MoSi2-type CuHf₂ / PET-MAD-S 1.6 (machine-learned potential) / volume 18.4 Å³/atom; vs measured: volume = 18.64 Å³/atom (diffraction)
wurtzite CdO (space group P63mc) / revPBE / calculated band gap 0.00 eV; vs measured: CdO (Fm-3m): optical gap = 2.3 eV (undoped)
SrPbTi2O6 (space group P4/mmm), +2.4% biaxial strain in the (001) plane, other dimensions held / DFT (PBE) (remark: doubtful) / hole mass (harmonic mean over directions) 1.756 m_e / energy relative to the unstrained cell 16.61 meV/atom
InAlGa₂Sb₄ (space group Pmm2) / DFT (PBE) / lattice constant a 4.471 Å / lattice constant b 18.07 Å / lattice constant c 6.282 Å / density 5.026 g/cm³ / mean distance to the nearest neighbour 2.721 Å / shortest distance from Ga to its first shell of neighbours 2.697 Å
TiZrBa₂O₆ (space group P4/mmm), (001) biaxial strain, ε = -1.5% / DFT (PBEsol) / volume 13.4 Å³/atom
hafnium(IV) sulfide (HfS₂), two-dimensional (2D) nanosheet / DFT (PBEsol) / ionization energy 6.31 eV
AgInSe2 (space group R-3m) / DFT-LDA / density of states within about 0.2 eV of the Fermi level 0.334 states/eV per atom / mean Fermi velocity 4.809 10⁵ m/s / energy relative to the I-42d structure -2.95 meV/atom
ZnCdIn4Se8 (space group C2), +1% uniaxial strain along [001] / HSE06@PBE / calculated smallest direct gap 1.751 eV
Cd₂SSe (space group P4/mmm), uniaxial strain ∥ [001]: +1.6% / PBEsol+SOC / energy relative to the unstrained cell 1.735 meV/atom / uniaxial stress, positive in tension 1.607 GPa
Co₂RhNi (space group P3m1) / SevenNet-l3i5 (machine-learned potential) / shear modulus (Hill average) 77.31 GPa / Young's modulus (Hill average) 208.2 GPa / elastic constant C11 340.6 GPa / elastic constant C12 204.6 GPa / elastic constant C13 135.2 GPa / elastic constant C33 402.5 GPa
perovskite sodium magnesium trifluoride (space group Pnma) / r2SCAN meta-GGA / volume 11.1 Å³/atom; vs measured: volume = 11.27 Å³/atom (275 K, diffraction)
iron arsenide sulfide (FeAsS) (space group P2₁/c), [100]–[010] shear strain: +2.25% / HSE06 hybrid DFT (remark: doubtful: the step to a band edge, which was taken from another method's bands, may not hold here) / calculated band gap 1.52 eV; vs measured: unstrained FeAsS (P21/c): band gap = 0.78 eV